When MgSb₂Se₄ in Fd3̄m is calculated with DFT-HSE06, the theoretical smallest direct gap is 1.83 eV.

We ran DFT-HSE06 on wurtzite InP and found that its theoretical smallest direct gap is 1.35 eV. Experiment gives InP (P63mc) a band gap of 1.42 eV (nanostructure, 300 K, photoluminescence).

When CaLiBO₃ in P6₃/m is calculated with DFT-r2SCAN, the theoretical smallest direct gap is 5.03 eV.

We ran r²SCAN+rVV10 on PdGeS₃ in C2/m and found that its theoretical smallest direct gap is 1.68 eV.